Na3Fe(CO3)(PO4) (P21/m): theory against experiment

Density: calculated: r²SCAN+U 3.07 g/cm³ | lab: 2.95 g/cm³ (bonshtedtite, specific gravity); 3.05 g/cm³ (bonshtedtite, X-ray cell)
Volume: calculated: r²SCAN+U 11.64 Å³/atom | lab: 11.75 Å³/atom (300 K, diffraction); 11.76 Å³/atom (diffraction)